Calculated properties

- monoclinic AlMgP3Si (space group Cm, #8), temperature: 300: r2SCAN meta-GGA lattice thermal conductivity along the c axis at 300 K (BTE, r2SCAN) 30.89 W/(m K)
- Cs3TaTe4 (space group Pnma), temperature: 300: r²SCAN+rVV10 lattice thermal conductivity along the c axis at 300 K (BTE, r2SCAN) 0.17 W/(m K)
- Zr2Co2SnTe (space group P-4m2), temperature: 300, grain: 50: r²SCAN+rVV10 lattice thermal conductivity along the c axis at 300 K (BTE, r2SCAN) 20.82 W/(m K)
- ZnAl2SiAs4 (space group I-42m), temperature: 300, grain: 20: r2SCAN meta-GGA lattice thermal conductivity along the c axis at 300 K (BTE, r2SCAN) 30.71 W/(m K)
- AlSiCN (space group R3m), temperature: 300, grain: 20: r2SCAN meta-GGA lattice thermal conductivity along the c axis at 300 K (BTE, r2SCAN) 226.64 W/(m K)
- orthorhombic As2Hg (space group Pna2_1, #33), temperature: 300: r2SCAN meta-GGA lattice thermal conductivity along the c axis at 300 K (BTE, r2SCAN) 0.97 W/(m K)
- wurtzite BeO, temperature: 300, grain: 20: r²SCAN+rVV10 lattice thermal conductivity along the c axis at 300 K (BTE, r2SCAN) 390.26 W/(m K) [experiment: thermal conductivity 240 W/(m K) (substrate ceramic)]
- tetragonal AlC4PSi2 (space group I-42m, #121), temperature: 300, grain: 20: r2SCAN meta-GGA lattice thermal conductivity along the c axis at 300 K (BTE, r2SCAN) 281.14 W/(m K)
- orthorhombic Cu3GaHgSiTe8Zn2 (space group P222, #16): r2SCAN meta-GGA lattice thermal conductivity along the c axis at 300 K (BTE, r2SCAN) 2.66 W/(m K)
- orthorhombic AlS (space group Imm2, #44), temperature: 300: r2SCAN meta-GGA lattice thermal conductivity along the c axis at 300 K (BTE, r2SCAN) 15.55 W/(m K)
- tetragonal CuHgInTe4Zn (space group I-4, #82), temperature: 300: r2SCAN meta-GGA lattice thermal conductivity along the c axis at 300 K (BTE, r2SCAN) 2.24 W/(m K)
- cubic AsB, temperature: 300: r²SCAN+rVV10 lattice thermal conductivity along the c axis at 300 K (BTE, r2SCAN) 1424.94 W/(m K) [experiment: thermal conductivity 1500 W/(m K) (295 K, nanosecond TDTR)]